compound; space group; theory; remark; result; experimental value
KBO2; R-3c; DFT (r2SCAN); -; cohesive energy 5.63 eV per atom; -
Dy4GaSbS9; Aea2; r2SCANh; 4f levels left out; theoretical least direct gap 3.24 eV; band gap = 2.58 eV (orthorhombic)
monoclinic MnBiO3; C2/c; LAK; -; spin moment of Mn 3.41 μB; MnBiO3 (monoclinic perovskite, C2): ordered moment = 3.2 μB (for Mn, 20 K, neutron powder diffraction)
gahnite (Al2ZnO4); -; RPBE; -; "elastic constant C33 257 GPa; elastic constant C44 132 GPa; elastic constant C66 132 GPa"; C44 = 139 GPa (spinel, single crystal, 298 K, Brillouin scattering)
Al2Os; I4/mmm; DFT (PBEsol); -; volume 13.8 Å³/atom; -
L21 VRu2Si; -; revPBE+D3; -; lattice constant a 5.840 Å; -
CdIn2S4; Fd-3m; r2SCANh; of the electrons alone, at long wavelengths; "refractive index 2.46; birefringence 0.000"; refractive index = 2.55
gurimite (V2Ba3O8); -; vdW-DF2; -; theoretical least direct gap 3.67 eV; optical gap = 4.0 eV (rhombohedral, fundamental absorption boundary, optical absorption)
β-AgI; P63mc; HSE06+D3; -; theoretical band gap 2.52 eV; band gap = 2.8 eV (wurtzite, 300 K)
skutterudite CoAs3; Im-3; vdW-DF2; -; "elastic constant C33 179 GPa; elastic constant C44 60.7 GPa; elastic constant C66 60.7 GPa"; -
α-WB; -; optB88-vdW; -; "lattice constant a 3.147 Å; lattice constant c 16.999 Å"; a = 3.11, c = 16.92 Å (tetragonal)
HgSb4S8; C2/c; B3LYP; it relaxed far from the starting structure; theoretical band gap 3.08 eV; band gap = 1.68 eV
Na2W2O7; Cmce; DFT (PBE); -; static dielectric constant 9.5; static permittivity = 8.1 (ceramic, microwave frequency)
Al20Ti2La; Fd-3m; RPBE; -; magnetic moment 0.00 μB/atom; -
MAX-phase GaTi2N; -; RPBE; -; bulk modulus 148 GPa; bulk modulus = 189 GPa (powder, synchrotron XRD in a diamond anvil cell to 50 GPa)
beta-MoAg2O4; -; DFT (r2SCAN); the highest of several; LO phonon at Γ 861 cm⁻¹; -
Na2O; Fm-3m; HSEsol; -; lattice constant a 5.459 Å; a = 5.55 Å (295 K)
Al3Ni2Ce; P6/mmm; DFT (PBE); -; magnetic moment 0.00 μB/atom; -
vacancy-ordered double perovskite Cs2TeBr6; -; PBE0; -; theoretical least direct gap 3.66 eV; -
D022 VAl3; I4/mmm; r2SCAN+rVV10; -; spin moment of V 0.00 μB; -
ordered chalcopyrite SnZnP2; -; optB88-vdW; -; bulk modulus 65 GPa; bulk modulus = 69.4 GPa (chalcopyrite, 298 K)
wurtzite AlN; P63mc; DFT (LDA); -; static dielectric constant 8.5; static permittivity = 8.5 (hexagonal)
NiGd; Cmcm; DFT (r2SCAN); -; "lattice constant a 3.781 Å; lattice constant b 10.384 Å; lattice constant c 4.153 Å"; a = 3.778, b = 10.365, c = 4.221 Å (diffraction, on the paper's own axes)
HgCl2; Pnma; DFT (PBEsol); it relaxed far from the starting structure; theoretical band gap 2.70 eV; band gap = 4.4 eV